Computed values

| crystal | symmetry | system | experiment | functional | remark | E_f [eV per atom] |
|---|---|---|---|---|---|---|
| calcium metagermanate wollastonite | P-1 | - | formation enthalpy -1280 kJ/mol (298 K, thermochemical tables) | vdW-DF-C09 | doubtful: it includes the strain energy of another functional's geometry | -2.42 |
| tetragonal Sc-Li-Al compound Sc2LiAl2 | P4/mbm | - | - | r2SCAN | - | -0.27 |
| monoclinic aluminum gallium oxide AlGa3O4 | C2 | - | - | PBEsol | - | -1.83 |
| hexagonal Ti-Ni-Ga compound TiNiGa | P-62m | - | - | SevenNet-0 (machine-learned potential) | - | -0.59 |
| triclinic NaTeAsO5 | P-1 | - | - | r2SCAN | - | -1.49 |
| tetragonal Sc-Ir-Zn compound Sc3Ir2Zn | P4/mmm | - | - | PET-OMAD-S (machine-learned potential) | - | -0.82 |
| monoclinic Co-Pt-Ni compound Co2PtNi8 | C2/m | - | - | BEEF-vdW | doubtful: it includes the strain energy of another functional's geometry | -0.01 |
| Pd3Se2 | R32 | - | - | r2SCAN | doubtful: it includes the strain energy of another functional's geometry | -0.29 |
| monoclinic strontium lanthanum silver selenide SrLaAgSe3 | P2_1/m | - | - | WC | doubtful: it includes the strain energy of another functional's geometry | -1.61 |
| orthorhombic Au-Pd compound Au4Pd3 | Immm | - | - | r2SCAN | - | -0.11 |
| Ga2AlAsS3 | Cm | - | - | vdW-DF-cx | doubtful: it includes the strain energy of another functional's geometry | -0.73 |
| Li4SrBi2 | R-3m | - | - | r2SCAN | - | -0.80 |
| Ge5Te6 | C2/m | - | - | LDA | doubtful: it includes the strain energy of another functional's geometry | -0.04 |
| tetragonal Sr-Rh-Zn compound SrRhZn | P4/nmm | - | - | r2SCAN | - | -0.41 |
| orthorhombic aluminum oxychloride | Pca2_1 | - | AlOCl (Pmmn): formation enthalpy -794.8 kJ/mol (powder, 298 K, solution calorimetry) | LDA | doubtful: it includes the strain energy of another functional's geometry | -2.59 |
| tetragonal Ta-Nb-Ru compound TaNb3Ru4 | I4/mmm | - | - | MACE-MPA-0 (machine-learned potential) | - | -0.23 |
| LaInZnTe3 | P21/m | - | - | vdW-DF2 | doubtful: it includes the strain energy of another functional's geometry | -0.80 |
| SiGeBi6O14 | C2 | - | - | HSE06 | doubtful: it includes the strain energy of another functional's geometry | -1.27 |
| tetragonal beryllium diphosphide | P4_12_12 | - | - | PET-OMat-S (machine-learned potential) | - | -0.33 |
| tetragonal zirconium niobium nitride ZrNbN | P4/nmm | - | - | HSE06 | doubtful: it includes the strain energy of another functional's geometry | -1.22 |
| tetragonal Sc-Fe-Al compound ScFeAl2 | P4/mmm | - | - | r2SCAN | - | -0.32 |
| rhombohedral Ca-Ag-Ga compound Ca4Ag2Ga | R-3m | - | - | r2SCAN+D3(BJ) | - | -0.29 |
| monoclinic MgInSiN3 | Cc | - | - | r2SCAN | - | -0.89 |
| tetragonal KNaLa2Sn4O12 | I4/mmm | - | - | MACE-MPA-0 (machine-learned potential) | - | -2.25 |
| trigonal LaAgSe2O8 | P-3m1 | - | - | r2SCAN | - | -1.37 |
| orthorhombic tantalum tungsten nitride TaWN2 | Cmc2_1 | - | - | PET-OMAD-S (machine-learned potential) | - | -0.87 |
| Rb5AuO2Te | P4/mmm | - | - | r2SCAN | - | -1.18 |
| rhombohedral niobium disulfide | R-3m | 2D sheet, 1 layer thick | - | rev-vdW-DF2 | - | -1.09 |
| monoclinic Ga2TeS | P2/m | - | - | rev-vdW-DF2 | - | -0.50 |
| monoclinic palladium zirconium molybdenum selenide PdZrMoSe6 | Cm | - | - | MACE-MPA-0 (machine-learned potential) | doubtful: it includes the strain energy of another functional's geometry | -0.62 |
| trigonal Y4Ag4TeSe7 | P3m1 | - | - | HSE06 | - | -1.38 |
| orthorhombic Ag-Cu-Al-In compound AgCu2AlIn3 | Amm2 | - | - | r2SCAN | - | 0.11 |